r2SCAN meta-GGA gives RhSbSe (P213) a magnetic moment of 0.00 μB per atom. r2SCAN+D4 predicts that BiCmCl6 (P-3) (remark: the magnetic order is undecided) has a largest atomic moment of 6.77 μB, a magnetisation of 0.41 T and a lead of parallel spins over the best other order of 0.0 meV per magnetic atom. optB86b-vdW predicts that BaPdZrSe3 (Cmcm) has a magnetic moment of 0.00 μB per atom. r2SCAN meta-GGA gives TaW3O8 (P3m1) a bulk modulus of 236 GPa. r2SCAN meta-GGA predicts that KGdPd6O8 (Pm-3) has a formation energy of -1.24 eV per atom. r2SCAN meta-GGA gives Tl2Mn3Se4 (P42/mcm) a computed band gap of 1.68 eV. r2SCAN meta-GGA gives Li2Mg2W2O9 (P-3c1) a density of 6.11 g/cm³, an energy above competing phases of 34 meV/atom and a cohesive energy of 5.76 eV/atom. r2SCAN+rVV10 gives orthorhombic BaBr2 a density of 4.90 g/cm³ and a cohesive energy of 4.29 eV/atom. Experiment gives it a density of 4.781 g/cm³ (C23) and a cohesive energy of 275.8 kcal/mol. r2SCAN+rVV10 predicts that Na3AgCu2O6 (C2/m) has a volume of 11.7 Å³ per atom. r2SCAN+rVV10 gives VMnSb2 (P-3m1) a volume of 20.9 Å³ per atom. r2SCAN+U gives Rb2Fe4O7 (C2/m) a magnetic moment of 0.00 μB per atom. r2SCAN meta-GGA predicts that LaCrO4 (P21/c) has a magnetic moment of 0.17 μB per atom. r2SCAN+U predicts that La2CrO2Br4 (P-1) has a density of 5.12 g/cm³ and an energy above competing phases of 52 meV/atom. r2SCAN+rVV10 predicts that SbClF8 (P-1) has a computed least direct gap of 3.84 eV. r2SCAN meta-GGA gives Ce3Co2B2N3 (I4/mmm) a density of 7.79 g/cm³, an energy above competing phases of -5 meV/atom, a cohesive energy of 6.00 eV/atom and a states at Fermi level of 0.59 per eV per atom. PBE0 gives Li2O2 (P-6m2) a computed band gap of 4.95 eV. Experimentally, Li2O2 (P63/mmc) has an optical gap of 3.0 eV (powder, 295 K, UV/Vis diffuse reflectance).